- Co3Si (P63/mmc), +1% biaxial strain in the (10-10) plane: PET-MAD-S 1.6 (machine-learned potential) volume 10.2 Å^3/atom
- Hf₃Se₂ (I4/mmm): vdW-DF2 volume 23.9 Å^3/atom
- In₅PSb₄ (I4̄): PBEsol+D3(BJ) volume 31.9 Å^3/atom
- CsRb₂NbSe₃Te (Cm), ε_[010] = +2%, uniaxial: DFT (PBEsol) volume 38.2 Å^3/atom
- NbZrCGe (P6̄m2): rev-vdW-DF2 volume 15.3 Å^3/atom
- ScNb₂Zn₆ (P6/mmm): TM volume 15.4 Å^3/atom
- marcasite-type ruthenium dinitride: r2SCAN+rVV10 volume 9.0 Å^3/atom
- A15 V3Si (Pm-3n): r2SCAN-L volume 12.9 Å^3/atom [measured: volume 13.30 Å³/atom (diffraction)]
- TiW₃ (P4/nmm): HSE06 hybrid DFT volume 16.0 Å^3/atom
- Zn₅GaSn (P4/mmm): DFT (PBEsol) volume 17.6 Å^3/atom
- full-Heusler MnCo₂Al, +0.8% (001) biaxial strain: r2SCAN meta-GGA volume 11.4 Å^3/atom
- Zr₄N₃O (Cmmm): DFT (PBEsol) volume 11.8 Å^3/atom
- Ru2Ti2CN (Pm): PET-OMat-S (machine-learned potential) volume 11.8 Å^3/atom
- MgGa₂Se₂Te₂ (C2), -1% (100) biaxial strain: MACE-MPA-0 (machine-learned potential) volume 29.6 Å^3/atom
- VIrMn (P63/mmc): DFT (PBEsol) volume 12.3 Å^3/atom
- MgZrIrIn (F4̄3m): r2SCANh volume 17.8 Å^3/atom
- Hg₃SSe₂ (I4̄m2): PBEsol+D3(BJ) volume 27.0 Å^3/atom
- B₇NAs₆ (I4̄m2): r2SCAN meta-GGA volume 12.5 Å^3/atom
- zirconium trialuminide (Pm3̄m), 12 GPa: DFT (PBEsol) volume 15.4 Å^3/atom [measured: ZrAl3 (I4/mmm) at ambient pressure: volume 17.28 Å³/atom (diffraction)]
- Ga₄AlN₄As (Imm2): r2SCAN+SOC volume 13.0 Å^3/atom
- Rb₂AuCl (Cmcm): r2SCAN meta-GGA volume 36.6 Å^3/atom
- Mo₂Ru (P4/mmm): r2SCAN meta-GGA volume 15.1 Å^3/atom
- D019 WIr₃: r2SCAN+rVV10 volume 14.3 Å^3/atom [measured: volume 14.35 Å³/atom (diffraction)]
- Sn₂GeSi (R3m): GFN1-xTB (tight binding) volume 27.9 Å^3/atom
- Sn3Si7 (I-4m2), -1.5% biaxial strain in the (001) plane: r2SCAN+rVV10 volume 23.4 Å^3/atom
- nickel stannate (R3̄): B3LYP volume 11.4 Å^3/atom
- CaAl₄ (I4/mmm): DFT-LDA volume 20.0 Å^3/atom
- Sr₂YInAg₂Se₆ (Cm): SevenNet-l3i5 (machine-learned potential) volume 26.3 Å^3/atom
- Cd₄SSe₂Te (R3m), +1% (101̄0) biaxial strain: r2SCAN meta-GGA volume 29.7 Å^3/atom
- InAl₄N₅ (Imm2): DFT (PBEsol) volume 11.3 Å^3/atom
- HfSc₃Ta₄Ga₄ (I4mm), ε_[100] = -1.5%, uniaxial: HSE06 hybrid DFT volume 19.1 Å^3/atom
- BaSr3O4 (Cmmm): rigid-ion Morse (force field) volume 17.9 Å^3/atom